tetragonal MoVAl6 (P4/mmm) / HSE06 / elastic stiffness constant C33: 277.5 GPa / elastic stiffness constant C44: 106.8 GPa / Poisson's ratio ν_H in the Hill approximation: 0.234
monoclinic Co2Pt2Al (C2/m) / EAM (force field) / K_0: 207 GPa
Sr2Cd2SiGe (P4mm), on the lattice of Sr2Mg2SiGe / MACE-MPA-0 (machine-learned potential) (remark: without LO-TO splitting) / top zone-centre optical mode: 204 cm-1
tetragonal W2IrNi (P4/mmm) / HSE06 / Debye temperature derived from elastic moduli: 402.5 K
orthorhombic CsRbAgSb (Ama2), biaxial ε_∥ = +3%, (001) plane / evGW@r2SCAN / calculated E_g: 2.19 eV
hexagonal HfSiO4 (P6_3mc) / optPBE-vdW / formation enthalpy: -3.19 eV atom⁻¹; vs observed: HfSiO4 (I41/amd): formation enthalpy = -2050 kJ/mol (powder, 298 K, drop solution calorimetry)
BaMg2SeS2 (Immm), -1.5% uniaxial strain along [001] / PBEsol / lowest zone-centre optic mode frequency (negative when imaginary): 48.35 cm-1 / orientationally averaged electronic relative permittivity ε_r,∞: 5.544 / direction-averaged n(0): 2.354
orthorhombic Hf4NiZn (Cmmm) / r2SCAN / V/N: 18.6 Å^3/atom
tetragonal Ga2At3 (I4_1/amd), (110) biaxial strain, ε_∥ = +1.5%, ε_⊥ = 0 / LDA / strain energy E_s: 2.640 meV per atom / mean in-plane stress (negative in compression): 0.782 GPa
ZrTa2AlC2 (P63mc) / r2SCAN / ρ_ab (phonon-limited, 300 K): 24.60 uOhm cm / 300 K lattice-scattering resistivity along c: 51.80 uOhm cm / e-ph coupling constant: 0.333 / electron MFP at 300 K: 7.327 nm
RuTi3CN (Amm2), on the lattice of HfTi3CN / r2SCAN / calculated E_g: 0.00 eV
monoclinic ordered Sr0.75Ca0.25Ag2 (Cm) / SevenNet-l3i5 (machine-learned potential) / K_0: 44 GPa
antimonselite (Sb2Se3), biaxial ε_∥ = -2%, (010) plane / HSE06+D3 / lattice constant a: 11.82 Å / lattice parameter b: 3.997 Å / c lattice constant: 11.32 Å / crystal density: 5.967 g cm⁻³ / nearest-neighbor distance averaged over all atoms: 2.631 Å / shortest Se nearest-neighbour distance: 2.586 Å; vs observed: Sb2Se3 (Pnma): a = 11.68 Å (300 K, on the paper's own axes); unstrained Sb2Se3 (orthorhombic, Pnma): density = 5.84 g/cm³
TaNbSi3C5 (P3m1), at 4.5 GPa / HSE06 / V/N: 11.6 Å^3/atom
tetragonal ZnSc2Hf (P4/mmm), in the MgSc2Hf lattice / r2SCAN / nearest-neighbor distance averaged over all atoms: 3.109 Å / ⟨d⟩ from the Zn site to its 12 NNs: 3.125 Å
monoclinic SrCaY2Au4Zn4 (C2/m) / r2SCAN (remark: without LO-TO splitting) / top zone-centre optical mode: 188 cm-1